DFT results

Calculations on the manganese iron zinc nitride MnFe$_2$ZnN (No. 123) (-1% biaxial strain in the (110) plane) with DFT (PBEsol) yield a magnetization M of 0.74 μ_B/atom.
Calculations on the rubidium barium tin iodide Rb$_2$BaSnI$_6$ (No. 146) with hybrid DFT (HSE06) yield a formation enthalpy of -1.48 eV per atom.
With PBEsol+DMFT, we obtain for intermetallic Co$_3$PdMn$_4$ (No. 229) (on the lattice of Co3NiMn4) a calculated energy gap of 0.00 eV.
Calculations on intermetallic TiNbVBi (No. 139) with AM05 yield a density of states within about 0.4 eV of the Fermi energy of 0.875 states/eV per atom.
Calculations on intermetallic AgCu$_5$ (No. 123) (at 10 GPa) with hybrid DFT (HSE06) (remark: without LO-TO splitting) yield an ω$_{max}$(Γ) of 259 cm⁻¹.
Calculations on intermetallic Fe$_2$RuIn$_3$ (No. 123) with DFT (PBEsol) yield a formation enthalpy of 0.23 eV per atom.
Measurements on WIr (Pmma) find a = 4.452, b = 2.76, c = 4.811 Å (on the paper's own axes). Calculations on B19 WIr with DFT (r2SCAN) yield a lattice parameter a of 4.452 angstrom, a cell parameter along the b axis of 2.769 angstrom, a lattice constant c of 4.826 angstrom, a mass density of 20.99 g/cm^3 and an average nearest-neighbor distance ⟨d$_{NN}$⟩ of 2.720 angstrom.
Calculations on BaSrCu2 (P4/mmm) with DFT-LDA yield a density of states within about 0.2 eV of the Fermi energy of 0.744 states/eV per atom and an average electron speed at the Fermi level of 4.563 10⁵ m/s.
Experiment gives InSb (F-43m) a density of 5.76 g/cm³ (single crystal). Calculations on the indium antimonide InSb (No. 129) with DFT (PBEsol) yield a lattice parameter a of 4.806 angstrom, a lattice constant c of 4.768 angstrom, a mass density of 7.135 g/cm^3, an average nearest-neighbor distance ⟨d$_{NN}$⟩ of 3.001 angstrom and a mean interatomic distance between antimony and its 4 nearest neighbouring atoms of 3.001 angstrom.
Calculations on the mercury manganese selenide HgMnSe$_2$ (No. 160) with DFT (PBEsol) (remark: not the ground state) yield a volume per atom of 26.6 Å³ per atom.
Measurements on TeOF2 (P21) find a volume of 15.07 Å³/atom (diffraction). Calculations on TeOF$_2$ (No. 1) with rVV10 yield a volume per atom of 15.8 Å³ per atom.
Calculations on LiCa$_4$B$_3$N$_6$ (No. 229) (on the lattice of LiSr4B3N6) with DFT (r2SCAN) yield an average high-frequency dielectric constant of 3.915, a static refractive index n(0) averaged over directions of 1.979 and an extraordinary minus ordinary refractive index of 0.000.